Formula, Space group, experiment, Functional, V/N [Å3/atom]
CsIr₂SbAs, I4mm, -, DFT (r2SCAN), 26.1
Sr2CoFeO6, I4/mmm, -, DFT (r2SCAN), 11.3
CsTlO₂ (cesium thallium oxide), R3̄m, -, r2SCANh, 18.1
potassium tetrachloromanganate(II), I2₁2₁2₁, -, r2SCAN+U, 36.1
LuCuB₅O₁₀, Ibam, LuCuB5O10 (Iba2): volume = 9.70 Å³/atom (diffraction), DFT (r2SCAN), 9.7
D023 titanium trialuminide, I4/mmm, -, DFT (r2SCAN), 15.6
Rb2NaP, P63/mmc, -, hybrid DFT (HSE06), 34.1
LuAuSe₂ (lutetium gold selenide), R3̄m, -, r2SCAN+rVV10, 28.0